DFT results

Q: What does r2SCAN+rVV10 give for monoclinic Pt₃PdHgS₅ [#5]?
A: The static dielectric constant is 15.0.

Task: estimate the HSE06 result for triclinic WTiNa₂O₆ [#2].
Answer: static dielectric constant 14.6

Task: estimate the PBEsol result for orthorhombic AcF₃ [#59].
Answer: static dielectric constant 20.3

Task: estimate the r²SCAN result for rhombohedral TaLiN₂ [#166].
Answer: static dielectric constant 334.1

Q: What does r²SCAN give for orthorhombic Al₂Ba₃N₄ [#52]?
A: The static dielectric constant is 28.7.

Task: estimate the r2SCAN+rVV10 result for orthorhombic PdK₂Se₂ [#71].
Answer: static dielectric constant 9.0

Q: What does r²SCAN give for monoclinic NpNa₅O₆ [#12]?
A: The static dielectric constant is 11.2.

Task: estimate the r²SCAN result for nordenskiöldine (CaSnB₂O₆).
Answer: static dielectric constant 8.5

Q: What does r2SCAN+D4 give for trigonal YLiP₂S₆ [#163]?
A: The static dielectric constant is 8.1.

Q: What does r²SCAN give for Ca2MgWO6 [R3]?
A: The static dielectric constant is 32.8.
As measured, Ca2MgWO6 (P21/c) has a static permittivity of 18.37 (polycrystal, microwave dielectric measurement).

Q: What does r2SCAN+rVV10 give for orthorhombic BiSeCl [#62]?
A: The static dielectric constant is 31.5.

Q: What does r²SCAN give for hexagonal Nb₂K₂Si₃O₁₂ [#174]?
A: The static dielectric constant is 8.9.

Q: What does r2SCAN+rVV10 give for monoclinic HfK₄Te₃Cl₂ [#12]?
A: The static dielectric constant is 10.6.

Task: estimate the r2SCAN+rVV10 result for trigonal Al₂Mg₂Se₅ [#164].
Answer: static dielectric constant 9.4

Task: estimate the r2SCAN+rVV10 result for orthorhombic AuRbTe [#51].
Answer: static dielectric constant 9.0

Task: estimate the r2SCAN+rVV10 result for orthorhombic KBF₄ [#63].
Answer: static dielectric constant 3.8